DFT results

We ran vdW-DF-cx on pyrochlore Sn2Ta2O7 and found that its formation energy is -2.3 eV per atom. We ran PBE0 on chalcostibite copper antimony disulfide (Pnma, no. 62) and found that its formation energy is -0.3 eV per atom. As measured, CuSbS2 (Pnma) has a formation enthalpy of -127 kJ/mol (at 298 K, by electromotive force measurements). When Ce7Ni3 (P6_3mc, no. 186) is calculated with revPBE, the formation energy is -0.2 eV per atom. When pyrite-type silicon diphosphide is calculated with r²SCAN+D3, the formation energy is -0.2 eV per atom.